First-principles data

ScAlN2 (space group P4/mmm), at 3 GPa by GGA-PBE (remark: without LO-TO splitting) => highest-frequency Γ mode without LO–TO splitting 629 cm⁻¹
tin diselenide (space group P6$_{3}$/mmc, No. 194) by revPBE+D3(BJ) => electronic DOS in a window of about ±0.2 eV centered on the Fermi energy 0.394 states/eV per atom, energy relative to the 1T phase 203.3 meV atom⁻¹
TiSiO4 (space group F-43m), at 4 GPa by GGA-PBEsol => effective mass of electrons 3.37 m_e
ordered In$_{0.25}$Al$_{0.75}$As (space group Amm2, No. 38), -1% (010) biaxial strain by r²SCAN => E$_{strain}$ 2.195 meV atom⁻¹, avg. in-plane stress (+ = tension) -1.478 GPa
titanium disulfide (space group P$\bar{3}$m1, No. 164) by r2SCAN+rVV10 (remark: without LO-TO splitting) => highest-frequency Γ mode without LO–TO splitting 380 cm⁻¹
HgSnSTe (space group P4/mmm, No. 123) by GGA-PBE => formation energy per atom -0.16 eV per atom
ordered Sn$_{0.75}$Ge$_{0.25}$O$_{2}$ (space group Cmmm, No. 65), uniaxial strain ε = -1% along [010] by GGA-PBE => effective mass of electrons 0.16 m_e
HfVN2 (space group P4/mmm), spins alternating (001) planes by GGA-PBEsol => theoretical density 10.52 g/cc, average distance from each atom to its closest neighbor 2.163 Å
La2MnSnO6 (space group C2/m), +2% uniaxial strain along [100] by GGA-PBEsol => net spin moment 0.50 μB/atom
Al2O3 (space group R-3m) by PET-MAD-S 1.6 (machine-learned potential) => cell volume per atom 24.0 A^3/atom [experiment: Al2O3 (R-3c): volume 8.53 Å³/atom (diffraction)]
mitrofanovite Pt$_{3}$Te$_{4}$ (space group R$\bar{3}$m, No. 166), +2% (0001) biaxial strain by PBE+D3(BJ) => calculated energy gap 0.00 eV [experiment: unstrained Pt3Te4 (trigonal layered mitrofanovite, R-3m): band gap 0 eV (metallic, no gap)]
titanium dioxide (space group P4$_{2}$/nmc, No. 137), under 16 GPa pressure by GGA-PBEsol => reciprocal of the direction-averaged inverse hole effective mass 0.998 m_e [experiment: TiO2 (anatase, I41/amd) at ambient pressure: hole mass 0.8 m_e (298 K)]
ScNi6AsP3 (space group P-6m2) by GGA-PBE => cell volume per atom 12.6 A^3/atom
Ba$_{2}$BiTaO$_{6}$ (space group Pmm2, No. 25), +4.5% (001) biaxial strain by PET-OMAD-S (machine-learned potential) (remark: doubtful: it relaxed to a cell whose proportions differ from the given one's by over 8%) => cell volume per atom 16.4 A^3/atom
baddeleyite-type TaNO, uniaxial strain ε = -3.6% along [001] by GGA-PBE => cell volume per atom 10.7 A^3/atom [experiment: unstrained TaNO (P21/c): volume 10.76 Å³/atom (diffraction)]
Zr$_{3}$NbC$_{4}$ (space group R$\bar{3}$m, No. 166), under biaxial strain of +2% in the (0001) plane, other dimensions fixed by r²SCAN => electronic DOS in a window of about ±0.2 eV centered on the Fermi energy 0.256 states/eV per atom, E$_{strain}$ 18.04 meV atom⁻¹, avg. in-plane stress (+ = tension) 11.20 GPa